{"formula": "Zr2Ta2Au", "sg": "I4/mmm", "xc": "PET-OMAD-S (machine-learned potential)", "volume [Å³/atom]": 19.1}
{"formula": "orthorhombic Cu2GeSe3", "case": "under biaxial strain of -1% in the (001) plane", "experiment": "unstrained Cu2GeSe3 (Cc): volume 21.48 Å³/atom (293 K, diffraction)", "xc": "r2SCAN meta-GGA", "volume [Å³/atom]": 21.4}
{"formula": "SrNi2Ge2 (strontium nickel germanide)", "sg": "I4/mmm, #139", "experiment": "band gap 0 eV (ThCr2Si2 type, a metal, no gap)", "xc": "r2SCAN meta-GGA", "calculated band gap [eV]": 0.00}
{"formula": "W-Al compound WAl", "sg": "P63/mmc, #194", "case": "in the unit cell of TaAl", "xc": "WC", "density of states within about 0.2 eV of the Fermi level [states/eV per atom]": 0.647, "mean Fermi velocity [10⁵ m/s]": 5.791}
{"formula": "ordered ZnS0.8Se0.2", "sg": "I-4, #82", "xc": "DFT-LDA", "energy of formation [eV/atom]": -0.89}
{"formula": "V6Mo3Mn2Cr", "sg": "Cmmm", "xc": "AM05", "density of states within about 0.4 eV of the Fermi level [states/eV per atom]": 0.703}
{"formula": "Ta4CoSi (tantalum cobalt silicide)", "sg": "I422, #97", "xc": "HSE06 hybrid DFT", "energy of formation [eV/atom]": -0.39}
{"formula": "Pb2ZrTiO6 (lead zirconium titanium oxide)", "sg": "Pm, #6", "xc": "r2SCAN meta-GGA", "mean electron mass [m_e]": 0.63}
{"formula": "Sr2PtZnN (strontium platinum zinc nitride)", "sg": "P4/mmm, #123", "xc": "HSE06 hybrid DFT", "lowest optical phonon at the zone centre (negative if imaginary) [cm⁻¹]": 50.65}
{"formula": "K2Na2SeTe", "sg": "P4mm, #99", "xc": "DFT (PBEsol)", "lowest optical phonon at the zone centre (negative if imaginary) [cm⁻¹]": 67.85, "mean electronic relative permittivity": 4.200, "mean lattice thermal conductivity at 300 K [W/(m K)]": 1.087, "lattice thermal conductivity across the c axis at 300 K [W/(m K)]": 1.205, "lattice thermal conductivity along the c axis at 300 K [W/(m K)]": 0.852, "mean lattice thermal conductivity at 300 K with a single isotope of each element [W/(m K)]": 1.091}
{"formula": "ordered Cd0.75Zn0.25Se", "sg": "Amm2, #38", "case": "under +2.4% shear between [010] and [100]", "xc": "HSE06 hybrid DFT", "calculated smallest direct gap [eV]": 1.542, "energy relative to the unstrained cell [meV/atom]": 0.549, "shear stress [GPa]": 0.267}
{"formula": "CdHgZn3Se5 (cadmium mercury zinc selenide)", "sg": "Imm2, #44", "xc": "DFT-LDA", "energy of formation [eV/atom]": -0.54}
{"formula": "GeHfO3", "sg": "R3m, #160", "xc": "PET-MAD-S 1.6+D3(BJ) (machine-learned potential)", "shear modulus (Hill average) [GPa]": 49.14, "Young's modulus (Hill average) [GPa]": 131.7, "elastic constant C11 [GPa]": 264.2, "elastic constant C12 [GPa]": 154.3, "elastic constant C13 [GPa]": 85.99, "elastic constant C33 [GPa]": 145.7}
{"formula": "AgCu5", "sg": "P-62m", "xc": "DFT (PBEsol)", "remark": "without LO-TO splitting", "top optical phonon [cm-1]": 240}
{"formula": "2H-WS2", "sg": "P63/mmc", "case": "+2.25% uniaxial strain along [11-20], other dimensions held", "xc": "rev-vdW-DF2", "energy relative to the unstrained cell [meV/atom]": 6.277, "uniaxial stress, positive in tension [GPa]": 5.014}
{"formula": "Ag4GeS6Ti", "sg": "P1, #1", "xc": "optPBE-vdW", "calculated band gap [eV]": 0.95}
{"formula": "Cd4S3Se2Sr", "sg": "Immm, #71", "xc": "DFT (PBEsol)", "remark": "without LO-TO splitting", "top optical phonon [cm-1]": 299}
{"formula": "ordered W0.5Mo1.5Ta", "sg": "Cmm2, #35", "xc": "DFT (PBEsol)", "volume [Å³/atom]": 16.1}
{"formula": "Ba2LiAuO4 (barium lithium gold oxide)", "sg": "P4/mmm, #123", "xc": "CAM-B3LYP", "calculated smallest direct gap [eV]": 5.700, "shear modulus (Hill average) [GPa]": 24.63, "Young's modulus (Hill average) [GPa]": 67.45, "Poisson's ratio (Hill average)": 0.369, "longitudinal speed of sound in a polycrystal [km/s]": 4.127, "transverse speed of sound in a polycrystal [km/s]": 1.878}
{"formula": "ZnTa2O6", "sg": "C2/m", "experiment": "ZnTa2O6 (Pbcn): band gap 4.36 eV", "xc": "RS-DDH", "calculated smallest direct gap [eV]": 6.296}
{"formula": "Hf-Ti-In compound HfTi2In", "sg": "Pmmm, #47", "xc": "HSE06 hybrid DFT", "bulk modulus [GPa]": 107}
{"formula": "Ag2AsCuTe4", "sg": "I-4, #82", "xc": "DFT (PBEsol)", "volume [Å³/atom]": 28.8}
{"formula": "ordered ZrIn0.5Al0.5", "sg": "P4/mmm, #123", "case": "under biaxial strain of +0.5% in the (100) plane", "xc": "HISS", "density of states within about 0.2 eV of the Fermi level [states/eV per atom]": 0.470, "mean Fermi velocity [10⁵ m/s]": 5.587, "energy relative to the unstrained cell [meV/atom]": 0.821, "mean in-plane stress, positive in tension [GPa]": 1.238}
{"formula": "tetragonal BaO2", "case": "uniaxial [110] strain of -0.75%", "experiment": "unstrained BaO2 (I4/mmm): volume 16.52 Å³/atom (diffraction)", "xc": "r2SCAN+D4", "volume [Å³/atom]": 16.4}
{"formula": "ScGa2AlN4 (scandium gallium aluminum nitride)", "sg": "P-4m2, #115", "case": "under biaxial strain of -2% in the (110) plane", "xc": "DFT (PBEsol)", "volume [Å³/atom]": 11.6}
{"formula": "V-Ru-Bi compound VRuBi", "sg": "F-43m, #216", "xc": "r2SCAN+SOC", "mean electron mass [m_e]": 0.57}
{"formula": "GeSSe", "sg": "P21/c, #14", "xc": "HSE06+D3(BJ)", "volume [Å³/atom]": 24.8}
{"formula": "Mg2Zn3S4Te", "sg": "R3m", "xc": "mBEEF", "calculated band gap [eV]": 0.95}
{"formula": "CaSnTe2 (calcium tin telluride)", "sg": "P4/mmm, #123", "xc": "DFT (PBEsol)", "remark": "doubtful: the gap is so narrow that the bands may be inverted", "mean electron mass [m_e]": 0.08}
{"formula": "MgBe2S3 (magnesium beryllium sulfide)", "sg": "Cc, #9", "xc": "r2SCAN meta-GGA", "calculated band gap [eV]": 3.61}
{"formula": "ordered Be2Si0.5Ge0.5", "sg": "R-3m, #166", "xc": "HLE17", "density of states within about 0.2 eV of the Fermi level [states/eV per atom]": 0.092}
{"formula": "Zn2Sn2PAs3", "sg": "C2", "xc": "r2SCAN+D3(BJ)", "energy of formation [eV/atom]": -0.25}